Calculated properties

When copper(II) oxide (P42/mmc, no. 131) (+3% biaxial strain in the (001) plane) is calculated with PBE (remark: doubtful), the strain normal to the (001) plane is -1.956 %.
When ordered W0.125Mo0.875N (P3m1, no. 156) is calculated with r²SCAN+SOC, the volume is 10.1 Å³/atom.
When B2PN (P-4m2, no. 115) is calculated with PBE, the hole mass (harmonic mean over directions) is 0.279 m_e.
When InLi2As (P63/mmc, no. 194) (at 2 GPa) is calculated with LDA, the density of states within about 0.2 eV of the Fermi level is 0.397 states/eV per atom.
When BiAuS2 (P3m1, no. 156) (at 6 GPa) is calculated with LDA, the volume is 22.6 Å³/atom.
When AlAs (phase not stated) is measured, the electronic permittivity is 8.16 (printed as refractive index squared). We ran PBEsol on wurtzite AlAs (P63mc) and found that its lowest optical phonon at the zone centre (negative if imaginary) is 67.12 cm⁻¹ and its mean electronic relative permittivity is 9.542.
We ran PET-MAD-S 1.6 (machine-learned potential) on ScY2Zn8In (Pmm2) and found that its lowest optical phonon at the zone centre (negative if imaginary) is 10.93 cm⁻¹.
When InSb (F-43m) is measured, the volume is 33.98 Å³/atom (diffraction). When zinc-blende InSb (F-43m) is calculated with r2SCAN, the volume is 35.3 Å³/atom.
When Co2MnP2O8 (P21/c, no. 14) is calculated with PBE+U, the energy of formation is -2.28 eV/atom.
Measurements on unstrained InS (Pnnm) find a volume of 23.29 Å³/atom (diffraction). When InS (C2/m) (-0.5% biaxial strain in the (001) plane) is calculated with r²SCAN+rVV10, the volume is 23.5 Å³/atom.
Experiment gives unstrained Mg2SiO4 (forsterite, Pnma) a band gap of 8.8 eV. When forsterite (magnesium orthosilicate) (Pnma, no. 62) (-4.5% uniaxial strain along [100]) is calculated with PBEsol, the computed band gap is 4.70 eV.
We ran WC on TiHf2N3 (P2/m, no. 10) and found that its density of states within about 0.4 eV of the Fermi level is 0.364 states/eV per atom.